DFT results

Task: estimate the r²SCAN+rVV10 result for Cu$_2$Ga$_2$TeS$_3$ in #5.
Answer: E$_{form}$ -0.58 eV/atom

Q: What does r2SCAN give for La$_2$CuSnO$_6$ in #11?
A: The mean atomic volume is 13.1 Å3/atom.

Q: What does r2SCAN give for Zr$_6$ON$_2$ in #136?
A: The mean atomic volume is 16.1 Å3/atom.

Q: What does r²SCAN+U give for VP2O7 in P21?
A: The shear modulus μ is 42 GPa and the Young's modulus of elasticity is 105 GPa.

Task: estimate the r2SCAN result for BaCaZr$_2$O$_6$ in #44.
Answer: total magnetic moment per atom 0.00 μ_B/atom

Q: What does the study of doping limits (r²SCAN, against HSE06's band edges) give for Ag$_2$Ga$_2$SeS$_3$ in #5?
A: The n-type doping limit (E$_{CBM}$ − E$_F$) is 0.525 eV and the p-type dopability limit above the valence band edge is -0.02 eV.

Q: What does r2SCAN give for the (111) facet of Mn$_4$Fe$_3$Al in #12?
A: The work function is 4.07 eV.

Task: estimate the r2SCAN result for OsSi$_{15}$C$_{16}$ in #8.
Answer: total magnetic moment per atom 0.00 μ_B/atom

Task: estimate the r2SCAN result for the (001) surface of La2Mn2Si2N in C2/m.
Answer: work function 3.02 eV

Task: estimate the r2SCAN result for interstitial Na in Fe3Al2Si3 in P-1.
Answer: change in total magnetization of the cell upon insertion of one Na atom 1 μB

Task: estimate the r2SCAN result for the (210) facet of ordered Mg$_{0.75}$Zn$_{0.25}$Te in #31.
Answer: E$_{surf}$ 0.32 J m-2

Q: What does an optimally tuned hybrid with spin-orbit coupling give for triclinic zinc molybdate?
A: The calculated VBM–CBM gap is 6.23 eV.
Experimentally, it has an optical gap of 3.96 eV (roughly, as the cut-off of a 2 mm thickness, at an unstated temperature, by optical transmission, on a single crystal).

Q: What does r2SCAN give for the (111) facet of Ti$_3$Cu in #123?
A: The work function is 3.74 eV.

Q: What does r²SCAN+rVV10, quasi-harmonic to first order give for HgGaSbTe in #160?
A: The mean linear thermal expansion coefficient at 300 K from r2SCAN is 5.8 10⁻⁶/K, the linear thermal expansivity α averaged from 300 K to 1000 K using the r2SCAN meta-GGA is 6.2 10⁻⁶/K, the thermodynamic Gruneisen parameter γ$_{th}$ at T = 300 K from the r2SCAN meta-GGA is 0.66 and the r2SCAN thermal pressure coefficient at 300 K is 0.84 MPa/K.

Q: What does r2SCAN give for a neutral Se monovacancy in Zn$_3$Ga$_2$Se$_6$ in #146 (Se-rich regime)?
A: The energy of formation is 2.63 eV.

Task: estimate the r²SCAN+rVV10 result for Cd2TeS in Pmc21.
Answer: ρ$_{calc}$ 5.41 g/cc, E$_{hull}$ (compound itself excluded from the hull) 25 meV per atom and cohesive energy E$_c$ 2.67 eV/atom